Computed values

Calculations on AsCl₆CuRb₂ (P3̄m1, no. 164) with PET-OMat-S (machine-learned potential) yield a volume per atom of 27.8 Å^3/atom.
Calculations on O₆PbSr₂Ti (I4/m, no. 87) with MACE-MPA-0+D3(BJ) (machine-learned potential) yield a volume per atom of 13.4 Å^3/atom.
Calculations on Y10Ge3Si3 (P-62m) (-1.5% uniaxial strain along [0001]) with PET-OMAD-S (machine-learned potential) yield a volume per atom of 23.8 Å^3/atom.
With DFT-PBE, we obtain for CSnTaTi (Pmm2, no. 25) (at p = 10 GPa) a volume per atom of 17.0 Å^3/atom.
Calculations on Al₂Ru (I4/mmm, no. 139) (-0.5% [100] uniaxial strain) with DFT-PBE yield a volume per atom of 14.0 Å^3/atom.
With CHGNet 0.3.0 (machine-learned potential), we obtain for rhombohedral Al4C3 (R-3m) a volume per atom of 11.7 Å^3/atom. As measured, it has a volume of 11.42 Å³/atom (diffraction).
Calculations on Fe3Ni3AlSb (Amm2) (-1.5% biaxial strain in the (001) plane) with DFT-PBEsol yield a volume per atom of 11.8 Å^3/atom.
Calculations on InGaAlAs3 (Cm) with PET-OMat-S+D3(BJ) (machine-learned potential) yield a volume per atom of 24.6 Å^3/atom.
With DFT-PBE, we obtain for AsGa₄P₂Sb (Pmm2, no. 25) ((100) in-plane biaxial strain of +2%) a volume per atom of 24.4 Å^3/atom.
With rev-vdW-DF2, we obtain for Se₅Te₃TiW₃ (P3m1, no. 156) a volume per atom of 22.6 Å^3/atom.
Calculations on Al₂As₃In₂P (R3m, no. 160) with GFN1-xTB (tight binding) yield a volume per atom of 24.2 Å^3/atom.
With DFT-PBE, we obtain for C₂SiTi (P3m1, no. 156) (+0.5% [0001] uniaxial strain) a volume per atom of 11.9 Å^3/atom.
With DFT-PBEsol, we obtain for Si7C4Ge3 (Imm2) (-3.6% biaxial strain in the (001) plane) a volume per atom of 13.3 Å^3/atom.
Calculations on C₅NbSi₄ (I4̄m2, no. 119) with DFT-PBE yield a volume per atom of 11.3 Å^3/atom.
With DFT-PBEsol, we obtain for Fe₂O₆PbTi (R3, no. 146) a volume per atom of 11.3 Å^3/atom.
With vdW-DF-cx, we obtain for AlB₂Ga₃N₆ (Amm2, no. 38) a volume per atom of 12.1 Å^3/atom.